Calculated properties

Task: estimate the MACE-MPA-0 (machine-learned potential) result for magnesium mercury zinc telluride (Mg2HgZnTe4) (Pmm2, no. 25) (+1.6% biaxial strain in the (100) plane).
Answer: cell volume per atom 34.7 Å³/atom

Task: estimate the HSE result for molybdenum tungsten oxide (MoW3O12) (P1, no. 1).
Answer: cell volume per atom 13.7 Å³/atom

Task: estimate the HSE06+D3(BJ) result for strontium bismuth oxide (SrBi2O4) (C2/m, no. 12) (-2% uniaxial strain along [001]).
Answer: cell volume per atom 17.0 Å³/atom

Task: estimate the r²SCAN result for Sr3V2O8 (R-3m) (+3% biaxial strain in the (10-10) plane).
Answer: cell volume per atom 14.5 Å³/atom
In the lab, unstrained Sr3V2O8 (R-3m) shows a volume of 14.10 Å³/atom (diffraction).

Q: What does r2SCAN+D3(BJ)-ATM give for strontium calcium arsenide (SrCa2As2) (P-3m1, no. 164)?
A: The cell volume per atom is 30.1 Å³/atom.

Task: estimate the GGA-PBEsol result for Cu2P (Fm-3m).
Answer: cell volume per atom 13.2 Å³/atom

Q: What does vdW-DF-C09 give for Na4H2O2BrCl (Pm, no. 6)?
A: The cell volume per atom is 15.8 Å³/atom.

Q: What does vdW-DF3-opt2 give for the La-Pt-Zn compound LaPt2Zn2 (P4/mmm, no. 123)?
A: The cell volume per atom is 19.4 Å³/atom.

Task: estimate the EAM (force field) result for the Ti-Ta-Mo compound Ti2TaMo3 (P2/m, no. 10).
Answer: cell volume per atom 16.6 Å³/atom

Task: estimate the GGA-PBEsol result for MgZnCd2S3Se (Cm, no. 8).
Answer: cell volume per atom 23.5 Å³/atom

Q: What does DFT-LDA give for the V-Ga compound VGa (Cmcm, no. 63) (-0.75% biaxial strain in the (001) plane)?
A: The cell volume per atom is 13.3 Å³/atom.

Q: What does r2SCAN+D3(BJ) give for hafnium zirconium tin selenide (HfZrSn2Se8) (P-1, no. 2)?
A: The cell volume per atom is 26.1 Å³/atom.

Q: What does r2SCAN-L give for AlZn3 (R-3m) (+3% biaxial strain in the (0001) plane)?
A: The cell volume per atom is 15.3 Å³/atom.

Q: What does MACE-MPA-0 (machine-learned potential) give for wurtzite BP (P63mc) (-1.2% uniaxial strain along [0001])?
A: The cell volume per atom is 11.7 Å³/atom.
Experimentally, unstrained BP (F-43m) has a volume of 11.77 Å³/atom (diffraction).

Q: What does GGA-PBEsol give for Ta4Mo (R-3m) (+1.5% uniaxial strain along [11-20])?
A: The cell volume per atom is 17.2 Å³/atom.

Task: estimate the r²SCAN result for ZnCdAl2Ga2O8 (C2/m, no. 12).
Answer: cell volume per atom 10.4 Å³/atom

Task: estimate the PET-OMat-S (machine-learned potential) result for TiSnO4 (Cmmm).
Answer: cell volume per atom 11.7 Å³/atom

Q: What does rVV10 give for Zr2SSeTe2 (P3m1, no. 156)?
A: The cell volume per atom is 28.1 Å³/atom.

Q: What does optB88-vdW give for BaLaCd2Zn2 (P-3m1)?
A: The cell volume per atom is 27.8 Å³/atom.

Q: What does r²SCAN give for Ag2In2TeS3 (C2)?
A: The cell volume per atom is 26.7 Å³/atom.

Task: estimate the TM result for manganese gallium germanide (Mn2Ga2Ge) (P-3m1, no. 164) (remark: doubtful: the cell isn't fully relaxed).
Answer: cell volume per atom 14.5 Å³/atom

Q: What does vdW-DF3-opt1 give for the Mg-Sc-Pd compound Mg2ScPd (F-43m, no. 216)?
A: The cell volume per atom is 18.4 Å³/atom.

Q: What does PET-OMat-S (machine-learned potential) give for Ag2AsS3 (Imm2, no. 44) (-4.5% biaxial strain in the (100) plane)?
A: The cell volume per atom is 21.9 Å³/atom.

Task: estimate the HISS result for the Co-Ni-Al compound CoNi3Al2 (P2/m, no. 10) (remark: doubtful: it relaxed to a cell whose proportions differ from the given one's by over 8%).
Answer: cell volume per atom 11.8 Å³/atom